Computed values

BaCuSeF (P4/nmm) by r2SCAN -> V/N 20.4 Å³/atom
ScCl$_{3}$ (R-3) by PET-OMat-S+D3(BJ) (machine-learned potential) -> V/N 25.8 Å³/atom; vs experimental value: volume = 26.11 Å³/atom (293 K, diffraction)
Ru$_{4}$Co$_{4}$Au (I4/mmm) by HSEsol -> V/N 12.0 Å³/atom
Ba2CuAgNi2F12 (C2) by PET-OMat-S+D3(BJ) (machine-learned potential) -> V/N 16.2 Å³/atom
Rb$_{2}$K$_{2}$Mg$_{4}$Bi$_{3}$Sb (I4mm) by r2SCAN -> V/N 34.4 Å³/atom
V$_{3}$PO$_{7}$ (R3m) by r2SCAN -> V/N 11.6 Å³/atom
FePdNi (P-6m2) by HSE06 -> V/N 13.3 Å³/atom
Cd$_{2}$HgS$_{3}$ (Cmc2$_{1}$) by SevenNet-0+D3(BJ) (machine-learned potential) -> V/N 25.6 Å³/atom
La$_{4}$SnPbO$_{10}$ (P2/m) by PBEsol -> V/N 13.6 Å³/atom
Ca$_{2}$AgCu$_{2}$ (C2/c) by r2SCAN+D3(BJ) -> V/N 20.6 Å³/atom
V$_{4}$Cr$_{2}$Mn$_{3}$ (P-3m1) by r2SCAN -> V/N 11.7 Å³/atom
wurtzite BAs (P6$_{3}$mc) by MS1 -> V/N 13.8 Å³/atom; vs experimental value: BAs (F-43m): volume = 13.63 Å³/atom (diffraction)
MnRhNiGa (F-43m) by PBEsol -> V/N 12.6 Å³/atom
TaNbAs$_{2}$ (Pc) by HISS -> V/N 17.0 Å³/atom
HfZr$_{2}$Cu (P4/mmm) by PBEsol -> V/N 19.3 Å³/atom
InAl2P2Sb (P3m1) by r2SCAN+SOC -> V/N 24.8 Å³/atom
CuHfNS (R-3m) by PET-OMat-S (machine-learned potential) -> V/N 14.1 Å³/atom
PdTl2Br2Cl4 (I4/mmm) by SevenNet-l3i5 (machine-learned potential) -> V/N 28.9 Å³/atom
scheelite-type YAsO$_{4}$ by PBEsol -> V/N 11.6 Å³/atom; vs experimental value: YAsO4 (I41/amd): volume = 12.40 Å³/atom (diffraction)
AlIn$_{3}$O$_{4}$ (Amm2) by MACE-MPA-0+D3(BJ) (machine-learned potential) -> V/N 17.0 Å³/atom
V2CuNi5 (Cmmm) by SevenNet-l3i5 (machine-learned potential) -> V/N 11.2 Å³/atom
In$_{3}$AlP$_{2}$As$_{2}$ (Fmm2) by SevenNet-0 (machine-learned potential) -> V/N 26.2 Å³/atom
Hf4SSe6Te (Cm) by rVV10 -> V/N 26.3 Å³/atom
MgCdSSe (P4/mmm) by PBEsol -> V/N 20.1 Å³/atom
YPd2Ge2 (I4/mmm) by MACE-MPA-0 (machine-learned potential) -> V/N 18.5 Å³/atom
MoPd$_{5}$CuAg (Fmm2) by EAM (force field) -> V/N 15.1 Å³/atom
C40 TaSi$_{2}$ by r2SCAN -> V/N 14.4 Å³/atom; vs experimental value: volume = 14.47 Å³/atom (diffraction)
Y3Pd2Mg (P4/mmm) by LDA -> V/N 21.8 Å³/atom
ZrSHBr (R3m) by PET-OMat-S+D3(BJ) (machine-learned potential) -> V/N 17.5 Å³/atom
Heusler ZrNi2Ga (Fm-3m) by PBEsol -> V/N 13.7 Å³/atom; vs experimental value: volume = 14.21 Å³/atom (diffraction)
CeRhPb (P-62m) by PBEsol -> V/N 21.9 Å³/atom
ZrHf$_{3}$TaCo (Imm2) by PBEsol -> V/N 18.8 Å³/atom